{"compound": "PtNi2", "space_group": "C2/m, No. 12", "system": "(010) facet, slab thickness = 7.3 Å", "method": "PBEsol", "density of states N(E) averaged over approximately EF ± 0.2 eV [states/eV per atom]": 1.690, "spin polarization near the Fermi level [%]": -62.57, "maximum local spin moment [Bohr magnetons]": 0.808}
{"compound": "In5PAsSb3", "space_group": "Imm2, No. 44", "system": "neutral antimony vacancy (V_Sb) (site 1 of 3), supercell size: 30 atoms, reference: pure elements", "method": "HSE06", "remark": "doubtful: it includes the strain energy of another functional's geometry", "defect formation enthalpy ΔHf [eV]": 2.67}
{"compound": "Hg3ZnS4", "space_group": "P-43m", "system": "Cd substituting for Zn, 1 in 4", "method": "HSE06", "remark": "doubtful: it includes the strain energy of another functional's geometry", "substitutional energy [eV]": 0.33}
{"compound": "LaPt2Zn2", "space_group": "P4/mmm", "system": "neutral Zn interstitial, 30-atom cell, from the pure elements", "method": "r²SCAN", "defect formation enthalpy ΔHf [eV]": 1.05}
{"compound": "Sr2ZnGeN", "space_group": "P-1", "method": "vdW-DF-C09", "density of states N(E) averaged over approximately EF ± 0.4 eV [states/eV per atom]": 0.545}
{"compound": "RuPt2", "space_group": "I4/mmm, No. 139", "system": "neutral ruthenium vacancy (V_Ru), 27 atoms/cell", "method": "HSE06", "density of states N(E) averaged over approximately EF ± 0.4 eV [states/eV per atom]": 0.849}
{"compound": "Mg5Pt20Zn13Sn2", "space_group": "C2/m", "system": "middle pair", "method": "HSE12", "density of states N(E) averaged over approximately EF ± 0.4 eV [states/eV per atom]": 0.171}
{"compound": "BaSrAl4O8", "space_group": "Imm2, No. 44", "system": "substitutional hydrogen on the oxygen site (H_O) (site 2 of 3), H doping level: 6.25%", "method": "PBEsol", "calculated largest gap near EF [eV]": 3.020, "calculated energy separation between the highest filled and lowest empty states [eV]": 0.520}
{"compound": "Y2ZrO5", "space_group": "C2/c, No. 15", "system": "neutral oxygen vacancy (V_O) (site 3 of 3), supercell size: 32 atoms, reference: pure elements", "method": "r²SCAN+D3(BJ)", "defect formation enthalpy ΔHf [eV]": 7.22}
{"compound": "ZrNb2VN4", "space_group": "Pmm2, No. 25", "method": "PBEsol+DMFT", "largest long-lived d-shell local moment in the paramagnetic state [Bohr magnetons]": 0.242, "largest instantaneous d-shell magnetic moment [Bohr magnetons]": 1.720}
{"compound": "yttrium indate (YInO3)", "space_group": "Pnma, No. 62", "method": "r²SCAN+rVV10", "volume per atom [Å³ per atom]": 12.8, "experimental value": "YInO3 (P63cm): volume 13.86 Å³/atom (diffraction)"}
{"compound": "BeAg2GeS4", "space_group": "I-4, No. 82", "system": "substitutional bismuth on the germanium site (Bi_Ge), 1/4 substitution", "method": "r²SCAN", "net spin magnetization integrated over the cell [Bohr magnetons]": 1, "maximum local spin moment [Bohr magnetons]": 0.130}
{"compound": "LaY2Ga3N6", "space_group": "C2, No. 5", "method": "RS-DDH", "calculated Eg [eV]": 3.59}
{"compound": "Fe5Al4Si", "space_group": "P4/mmm, No. 123", "method": "r²SCAN", "density of states N(E) averaged over approximately EF ± 0.4 eV [states/eV per atom]": 0.754, "spin polarization near the Fermi level [%]": -51.56, "maximum local spin moment [Bohr magnetons]": 1.018}
{"compound": "pyrite-type GeN2", "system": "substitutional magnesium on the germanium site (Mg_Ge), Mg doping level: 25%", "method": "r²SCAN", "remark": "doubtful: the moment doesn't fit the electron count, so bands are partly filled on this k-mesh", "net spin magnetization integrated over the cell [Bohr magnetons]": 1.483, "maximum local spin moment [Bohr magnetons]": 0.173}
{"compound": "θ-aluminium oxide", "system": "substitutional rhenium on the aluminum site (Re_Al) (4-fold site), Re doping level: 4.17%", "method": "HSE06", "calculated largest gap near EF [eV]": 3.043, "calculated energy separation between the highest filled and lowest empty states [eV]": 3.043, "net spin magnetization integrated over the cell [Bohr magnetons]": 2, "maximum local spin moment [Bohr magnetons]": 1.093, "experimental value": "undoped Al2O3 (θ, C2/m): band gap 7.4 eV"}